First-principles data

At the DFT-PBEsol level, Al2NiPt [Fm-3m] shows a volume per atom of 13.1 Å³ per atom.
According to DFT-r2SCAN, SnPb3Se2Te2 [P4/mmm] (uniaxial [110] strain of -1.5%) has a volume per atom of 31.2 Å³ per atom.
At the SevenNet-0 (machine-learned potential) level, AlZnNi4Hf2 [P-3m1] shows a volume per atom of 14.4 Å³ per atom.
According to DFT-PBEsol, Fe17La2 [R-3m] (biaxially strained by +2% in the (0001) plane) has a volume per atom of 13.2 Å³ per atom.
According to PET-OMat-S (machine-learned potential), ZnHg5S2Te4 [P3m1] has a volume per atom of 32.3 Å³ per atom.
At the PET-OMat-S (machine-learned potential) level, PtNi5Si6 [Pmm2] (remark: doubtful) shows a volume per atom of 12.2 Å³ per atom.
At the r2SCAN+D3(BJ) level, Xe [P63/mmc] (at 6 GPa) shows a volume per atom of 39.2 Å³ per atom.
According to DFT-r2SCAN, Al5GaP5N [P3m1] has a volume per atom of 18.7 Å³ per atom.
At the DFT (LDA) level, Sr4Sb2Se [I4/mmm] shows a volume per atom of 36.3 Å³ per atom.
At the rev-vdW-DF2 level, Ti4SiC5 [R3m] shows a volume per atom of 11.7 Å³ per atom.
According to PET-OMat-S (machine-learned potential), niobium monosulfide [P-6m2] (uniaxial [1-100] strain of +1.5%) has a volume per atom of 16.0 Å³ per atom. In experiments on unstrained NbS (P-6m2), the volume is 15.55 Å³/atom (diffraction).
According to DFT-PBEsol, Pt7Ta [I4/mmm] has a volume per atom of 15.2 Å³ per atom.
At the PET-OMat-S (machine-learned potential) level, CoPd5 [R32] (at 3 GPa) shows a volume per atom of 14.5 Å³ per atom.
According to DFT-r2SCAN, Ta4N5 [I4/m] (uniaxial [100] strain of -4.5%) has a volume per atom of 10.9 Å³ per atom.
According to r2SCAN+rVV10, CoZrSi [Pnma] (biaxially strained by +1.2% in the (010) plane) has a volume per atom of 14.7 Å³ per atom.
At the HISS level, Ga2Ca6O [Fm-3m] shows a volume per atom of 26.3 Å³ per atom.
At the DFT-PBEsol level, kesterite Cu2ZnGeS4 [I-4] (-1% uniaxial strain along [110]) shows a volume per atom of 18.2 Å³ per atom.
According to DFT-PBEsol, Ta2ScLuN4O2 [Fmm2] has a volume per atom of 11.8 Å³ per atom.
According to r2SCAN+rVV10, Hf2AlO [P63/mmc] has a volume per atom of 15.2 Å³ per atom.
At the DFT-r2SCAN level, Hg2MgSe3 [Cc] shows a volume per atom of 28.4 Å³ per atom.
According to DFT-PBEsol, Ti2Pr2O5S2 [I4/mmm] has a volume per atom of 15.2 Å³ per atom.
At the HSE06+D3(BJ) level, oxygen [P42/mnm] (remark: doubtful: it relaxed to a cell whose proportions differ from the given one's by over 8%) shows a volume per atom of 19.2 Å³ per atom.
At the DFT-r2SCAN level, Ti2TaV3C4 [P-3m1] shows a volume per atom of 11.6 Å³ per atom.
At the rev-vdW-DF2 level, CdCl2-type cobalt chloride shows a volume per atom of 19.9 Å³ per atom. When it is measured, the volume is 21.09 Å³/atom (diffraction).